Q: What does r2SCAN give for the point defect Si_{Ge} in orthorhombic Ag2GeSSe2 (Cmc2_1) (substitution level 1/6)?
A: The calculated largest energy gap near the Fermi level is 0.556 eV and the calculated occupied-unoccupied gap is 0.556 eV.

Q: What does rMS-RPBEl give for the point defect Hg_{Cd} (site 5 of 5) in monoclinic ordered CdSe0.375Te0.625 (Cm) (substitution level 1/16)?
A: The calculated largest energy gap near the Fermi level is 0.654 eV and the calculated occupied-unoccupied gap is 0.654 eV.

Task: estimate the DD-r2SCANH result for Bi substituting for Ge (site 1 of 2) in GeS2 (Fdd2) (1 in 12).
Answer: calculated largest energy gap near the Fermi level 1.817 eV, calculated occupied-unoccupied gap 1.735 eV, net magnetic moment of the simulation cell (spin only) 1 Bohr magnetons and maximum atom-resolved spin moment 0.261 Bohr magnetons
As measured, undoped GeS2 (phase not stated) has a band gap of 3.4 eV.

Q: What does PBEsol0 give for Mn substituting for Ge (site 1 of 2) in Ge (P43212) (1 in 48) (remark: doubtful)?
A: The calculated largest energy gap near the Fermi level is 0.780 eV and the calculated occupied-unoccupied gap is 0.780 eV.

Q: What does HISS give for the point defect Cd_{Lu} in monoclinic Sr2LuBiO6 (C2/m) (substitution level 1/4)?
A: The calculated largest energy gap near the Fermi level is 3.197 eV, the calculated occupied-unoccupied gap is 0.000 eV, the net magnetic moment of the simulation cell (spin only) is 1 Bohr magnetons and the maximum atom-resolved spin moment is 0.161 Bohr magnetons.

Q: What does PBEsol give for the neutral point defect S_{i} in triclinic CaSb2S4 (P1) (28-atom supercell)?
A: The calculated largest energy gap near the Fermi level is 1.112 eV and the calculated occupied-unoccupied gap is 1.112 eV.

Q: What does HSE06 give for triclinic Ga2Al5P4As3 (P1)?
A: The calculated largest energy gap near the Fermi level is 2.094 eV and the calculated occupied-unoccupied gap is 2.094 eV.

Q: What does HSE06 give for the neutral point defect Sb_{As} (site 4 of 5) in monoclinic Al8PAs5Sb2 (Pm) (48-atom supercell)?
A: The calculated largest energy gap near the Fermi level is 1.429 eV and the calculated occupied-unoccupied gap is 1.429 eV.

Task: estimate the HSE06 result for the point defect Be_{Cu} in cuprite (cuprous oxide) (6.25% Be doping).
Answer: calculated largest energy gap near the Fermi level 1.452 eV and calculated occupied-unoccupied gap 0.000 eV
Measurements on undoped Cu2O (cuprite, Pn-3m) find a band gap of 2.0 eV.

Q: What does r2SCANh give for the neutral point defect V_{As} in monoclinic KAsS3 (P2_1) (30-atom supercell) (remark: doubtful)?
A: The calculated largest energy gap near the Fermi level is 0.861 eV.

Q: What does HSE06 give for Pb substituting for Ti in CaTiF5 (C2/c) (16.7% Pb) (remark: doubtful)?
A: The calculated largest energy gap near the Fermi level is 1.952 eV.

Task: estimate the r2SCAN+rVV10 result for the neutral point defect V_{Te} in rhombohedral CsCrTe2 (R-3m) (28-atom supercell).
Answer: calculated largest energy gap near the Fermi level 0.244 eV and calculated occupied-unoccupied gap 0.000 eV

Task: estimate the HISS result for the point defect Ge_{Si} in a sheet of ScSiSe3 (substitution level 1/8).
Answer: calculated largest energy gap near the Fermi level 2.603 eV and calculated occupied-unoccupied gap 2.603 eV

Q: What does r2SCAN give for trigonal SrIr2P2 (P3_2)?
A: The calculated largest energy gap near the Fermi level is 0.379 eV and the calculated occupied-unoccupied gap is 0.379 eV.

Task: estimate the WC result for a neutral F interstitial in Al5NAs4 (Cm) (30-atom cell).
Answer: calculated largest energy gap near the Fermi level 1.002 eV and calculated occupied-unoccupied gap 0.000 eV

Q: What does HSE06 give for tetragonal Sr2SnO4 (strontium orthostannate) (P4_2/ncm)?
A: The calculated largest energy gap near the Fermi level is 4.645 eV and the calculated occupied-unoccupied gap is 4.645 eV.
In experiments on Sr2SnO4 (Cmce), the optical gap is 4.6 eV (roughly, at an unstated temperature, by optical absorption).

Q: What does HSE06 give for triclinic PdO2F2 (P-1)?
A: The calculated largest energy gap near the Fermi level is 2.161 eV and the calculated occupied-unoccupied gap is 2.161 eV.

Task: estimate the HSE06+D3(BJ) result for monoclinic BS2 (boron disulfide) (P2_1/c).
Answer: calculated largest energy gap near the Fermi level 3.211 eV and calculated occupied-unoccupied gap 3.211 eV

Q: What does HSE06 give for a neutral La interstitial in La2ScAlO6 (R3) (30-atom cell)?
A: The calculated largest energy gap near the Fermi level is 2.228 eV and the calculated occupied-unoccupied gap is 0.000 eV.

Task: estimate the HSE06 result for tetragonal Cs2PdCl4 (cesium tetrachloropalladate(II)) (P4/mmm).
Answer: calculated largest energy gap near the Fermi level 3.431 eV and calculated occupied-unoccupied gap 3.431 eV

Q: What does HISS give for the point defect Sb_{In} in chalcopyrite copper indium diselenide (25% Sb doping)?
A: The calculated largest energy gap near the Fermi level is 0.767 eV and the calculated occupied-unoccupied gap is 0.767 eV.
Experimentally, undoped CuInSe2 (I-42d) has a band gap of 1.0 eV.

Task: estimate the TM result for the point defect Cu_{Ga} in chalcopyrite silver gallium selenide (substitution level 1/8) (remark: doubtful: the moment doesn't fit the electron count, so bands are partly filled on this k-mesh).
Answer: calculated largest energy gap near the Fermi level 0.518 eV and calculated occupied-unoccupied gap 0.000 eV
Measurements on undoped AgGaSe2 (chalcopyrite, I-42d) find a band gap of 1.8 eV (298 K, direct).

Task: estimate the RS-DDH result for monoclinic Li2Cu2TeO6 (C2/m).
Answer: calculated largest energy gap near the Fermi level 3.533 eV, calculated occupied-unoccupied gap 3.533 eV and maximum atom-resolved spin moment 0.712 Bohr magnetons

Task: estimate the r2SCAN result for the point defect Ca_{Cd} in stannite copper cadmium germanium selenide (substitution level 1/4).
Answer: calculated largest energy gap near the Fermi level 0.239 eV and calculated occupied-unoccupied gap 0.239 eV
In the lab, undoped Cu2CdGeSe4 (α, stannite type, I-42m) shows a band gap of 1.29 eV.

Q: What does HSE06 give for the point defect Pt_{Al} in AlSb (aluminum antimonide) (substitution level 1/27) (remark: doubtful)?
A: The calculated largest energy gap near the Fermi level is 0.607 eV, the net magnetic moment of the simulation cell (spin only) is 3 Bohr magnetons and the maximum atom-resolved spin moment is 0.607 Bohr magnetons.
Experimentally, undoped AlSb (F-43m) has a band gap of 1.65 eV (indirect).

Q: What does DD-r2SCANH give for a neutral N vacancy (next to 4 B) in AlBN2 (P-4m2) (32-atom cell)?
A: The calculated largest energy gap near the Fermi level is 1.326 eV and the calculated occupied-unoccupied gap is 0.000 eV.

Q: What does HSE06 give for the point defect Hg_{Au} in monoclinic K4AuCuAs2 (C2/m) (substitution level 1/4) (remark: doubtful: the moment doesn't fit the electron count, so bands are partly filled on this k-mesh)?
A: The calculated largest energy gap near the Fermi level is 1.311 eV, the calculated occupied-unoccupied gap is 0.000 eV, the net magnetic moment of the simulation cell (spin only) is 0.749 Bohr magnetons and the maximum atom-resolved spin moment is 0.079 Bohr magnetons.

Task: estimate the MVS result for the neutral point defect V_{Pb} (next to 1 S) in monoclinic Pb4SSeTe2 (Pm) (32-atom supercell).
Answer: calculated largest energy gap near the Fermi level 0.475 eV and calculated occupied-unoccupied gap 0.000 eV

Q: What does PBE0-1/3 give for Ba2ZrGeO6 (Fm-3m)?
A: The calculated largest energy gap near the Fermi level is 7.210 eV and the calculated occupied-unoccupied gap is 7.210 eV.

Q: What does LDA give for the point defect P_{S} (site 6 of 7) in monoclinic GeSb4S7 (P2_1/m) (substitution level 1/28) (remark: doubtful: the moment doesn't fit the electron count, so bands are partly filled on this k-mesh)?
A: The calculated largest energy gap near the Fermi level is 0.625 eV and the calculated occupied-unoccupied gap is 0.000 eV.

Task: estimate the B3LYP result for the point defect O_{F} in trigonal Na2TiF6 (sodium hexafluorotitanate) (P-31m) (substitution level 1/18).
Answer: calculated largest energy gap near the Fermi level 3.562 eV, calculated occupied-unoccupied gap 3.562 eV, net magnetic moment of the simulation cell (spin only) 1 Bohr magnetons and maximum atom-resolved spin moment 0.845 Bohr magnetons

Task: estimate the HSE06 result for the neutral point defect V_{Cd} in tetragonal Mg2CdZnO4 (P4/mmm) (32-atom supercell) (remark: doubtful: the moment doesn't fit the electron count, so bands are partly filled on this k-mesh).
Answer: calculated largest energy gap near the Fermi level 1.837 eV, calculated occupied-unoccupied gap 0.000 eV, net magnetic moment of the simulation cell (spin only) 1.5 Bohr magnetons and maximum atom-resolved spin moment 0.207 Bohr magnetons